When the RbMnTe₂(100) surface (I4̄m2, No. 119) (4.3 Å thick) is calculated with DFT-PBEsol, the work function Φ is 4.50 eV.

We ran revPBE on the MgLaAuAl(110) surface (F4̄3m, No. 216) (10.2 Å thick) and found that its work function Φ is 2.97 eV.

We ran BLYP on the CoCuSi₄(112̄0) surface (R3̄m, No. 166) (7.7 Å thick) and found that its work function Φ is 4.11 eV.

We ran DFT-PBE on the delta′-Ti₂N(110) surface (4.4 Å thick) and found that its work function Φ is 3.28 eV.

We ran DFT-PBEsol on the W₅Mo₂(100) surface (Fmmm, No. 69) (7.9 Å thick) and found that its work function Φ is 4.32 eV.

When the point defect Pb_Bi in a sheet of BiSbS₃ (sublattice concentration 1/4) is calculated with DFT-PBEsol, the work function Φ is 5.96 eV.

When a 2D form of HfTiS₂Se₂ (Pm, No. 6) (1L nanosheet) is calculated with DFT-PBE, the work function Φ is 5.37 eV.

We ran DFT-PBEsol on the OsSb₂(100) surface (Pnnm, No. 58) (14.9 Å thick) and found that its work function Φ is 4.57 eV.

When the PbGe(112̄0) surface (P3m1, No. 156) (5.8 Å thick) is calculated with DFT-PBEsol, the work function Φ is 3.97 eV.

When the BaPb(010) surface (Cmcm, No. 63) (19.4 Å thick) is calculated with DFT-PBE, the work function Φ is 2.06 eV.

When the TiAu₂(110) surface (I4/mmm, No. 139) (12.1 Å thick) is calculated with DFT (LDA), the work function Φ is 4.99 eV.

When a 2D form of YMoSe₃ (P3m1, No. 156) (1L nanosheet) is calculated with PBE+D3(BJ) (remark: doubtful), the work function Φ is 4.37 eV.

We ran revPBE on the WGeSi(100) surface (I4mm, No. 107) (4.9 Å thick) and found that its work function Φ is 4.66 eV.

We ran DFT-PBEsol on a (11-20) film of WP (about 10 Å thick, with C for the outermost P) and found that its work function Φ is 4.48 eV.

When the (111) surface of CuAl3 (Pm-3m) (6.7 Å film) is calculated with DFT-PBE, the work function Φ is 4.11 eV.

We ran DFT-PBE on the Ru₂Rh(001) surface (C2/c, No. 15) (6.4 Å thick) and found that its work function Φ is 5.20 eV.

When the MoFe₂B₄(001) surface (Immm, No. 71) (6.3 Å thick) is calculated with DFT-r2SCAN (remark: doubtful), the work function Φ is 4.34 eV.

We ran vdW-DF on the AuAg(112̄0) surface (R3̄m, No. 166) (5.7 Å thick) and found that its work function Φ is 4.38 eV.

We ran rSCAN on the Mo₃WSi₈(010) surface (Immm, No. 71) (11.8 Å thick) and found that its work function Φ is 4.63 eV.

When the Nb₂AsP(010) surface (Imm2, No. 44) (5.1 Å thick) is calculated with optB88-vdW, the work function Φ is 4.67 eV.

When Se substituting for Te (next to 1 La and 4 Lu) in a sheet of LuLaTe6 (under +2.4% of biaxial strain in its plane, 4.17% Se) is calculated with DFT-PBEsol, the work function Φ is 5.09 eV.

When the (100) surface of Pd2GaSb (Pmn21) (3.7 Å film) is calculated with DFT-PBE, the work function Φ is 4.41 eV.

Experimentally, the (0001) surface of Co (P63/mmc) has a work function of 5.1 eV (hcp, (0001) face, 300 K, photoemission). We ran DFT-PBE on the alpha-Co(0001) surface (10.1 Å thick) and found that its work function Φ is 4.96 eV.

We ran DFT-r2SCAN on a slab cut parallel to the (110) plane of InP (film thickness ~8 Å) and found that its work function Φ is 4.91 eV.

We ran DFT-PBE on the (100) surface of WMoSi4 (C2/m) (15.7 Å film) and found that its work function Φ is 4.48 eV.

When a slab cut parallel to the (0001) plane of Cu₃Sn (film thickness ~8 Å) is calculated with DFT-r2SCAN, the work function Φ is 4.53 eV.

When a (001) film of W (about 8 Å thick) is calculated with DFT-PBEsol, the work function Φ is 4.43 eV.

We ran DFT-PBEsol on a slab cut parallel to the (010) plane of Fe₂Co (approx. thickness: 8 Å, orientation: {110} (parent cubic basis), substitution: Ru for outermost Fe) and found that its work function Φ is 5.08 eV.

We ran DFT-r2SCAN on the MgZnO₂(010) surface (Cmmm, No. 65) (11.7 Å thick) and found that its work function Φ is 5.16 eV.

Experimentally, VO2 (P21/c) has a work function of 4.81 eV. We ran revPBE on the rutile VO₂(100) surface (P4₂/mnm, No. 136) (13.6 Å thick) and found that its work function Φ is 5.56 eV.

When a 2D form of Zr₂SSe₂Te (Pm, No. 6) (1L nanosheet) is calculated with PBE+D3(BJ) (remark: doubtful), the work function Φ is 5.05 eV.

When a 2D form of WSSe (R3m, No. 160) (4-layer slab) is calculated with DFT (LDA) (remark: doubtful), the work function Φ is 5.88 eV.